PbSb2O6-type SrSb2O6, -2.4% biaxial strain in the (0001) plane | PET-OMat-S (machine-learned potential) | volume 14.7 Å³ per atom [measured: unstrained SrSb2O6 (P-31m): volume = 14.35 Å³/atom (294 K, diffraction)]
Ga2AlN3 [P3m1], +0.8% uniaxial strain along [0001] | DFT-PBEsol | volume 11.1 Å³ per atom
Mg3PSb [Pmm2] | DFT-PBEsol | volume 25.0 Å³ per atom
ordered Mg0.5Zn0.5S0.5Se0.5 [P3m1] | DFT (LDA) | volume 22.3 Å³ per atom
Ni4GeSi3 [R3] | DFT-PBEsol | volume 11.5 Å³ per atom
Y4Fe3B6 [R-3m] | DFT-PBE | volume 13.8 Å³ per atom
Cu [Fm-3m] | EAM (force field) | volume 11.8 Å³ per atom [measured: volume = 11.81 Å³/atom (diffraction)]
antifluorite Rb2Se | DFT-PBEsol | volume 41.7 Å³ per atom [measured: volume = 42.97 Å³/atom (diffraction)]
ordered Sn0.5Ge0.25Si0.25 [R3m], at 1.5 GPa | DFT-PBEsol | volume 27.0 Å³ per atom
CdPbAs2 [Aem2] | DFT (LDA) | volume 28.3 Å³ per atom
AuSn2Sb2 [Aea2], -2% biaxial strain in the (001) plane | DFT-r2SCAN (remark: doubtful: it relaxed to a cell whose proportions differ from the given one's by over 8%) | volume 27.2 Å³ per atom
ordered Al0.25Ga0.75N [Pm] | DFT-PBEsol | volume 11.1 Å³ per atom
rock-salt YTe [Fm-3m] | DFT-r2SCAN | volume 29.3 Å³ per atom [measured: volume = 28.57 Å³/atom (diffraction)]
PbSi3C2Ge2 [Cm] | MS2 | volume 18.0 Å³ per atom
BN [Fmm2], -0.75% biaxial strain in the (010) plane | DFT (LDA) | volume 8.7 Å³ per atom [measured: unstrained BN (F-43m): volume = 5.91 Å³/atom (diffraction)]
RhPt [R-3m] | DFT-r2SCAN | volume 14.6 Å³ per atom